SiAs (space group R3m)
functional: HSE06+D3
volume per atom: 21 A^3/atom

Be8Ge8BiP15 (space group P1)
functional: r2SCANh
volume per atom: 18 A^3/atom

ThSnSe3 (space group Cmcm)
functional: r2SCAN+rVV10
volume per atom: 28 A^3/atom

KC6Sb3 (space group P-3m1)
functional: DFT (r2SCAN)
volume per atom: 19 A^3/atom

wolframite InNbO4
functional: r2SCAN+rVV10
volume per atom: 12 A^3/atom
experiment: volume = 11.96 Å³/atom (diffraction)

CsLi3Ba3Pt3 (space group P4/nmm)
functional: r2SCAN+rVV10
volume per atom: 31 A^3/atom

Ca3HgZn2Al10Te20 (space group P1)
functional: DFT (r2SCAN)
volume per atom: 32 A^3/atom

Fe5B6 (space group Cmmm)
functional: DFT (r2SCAN)
volume per atom: 8 A^3/atom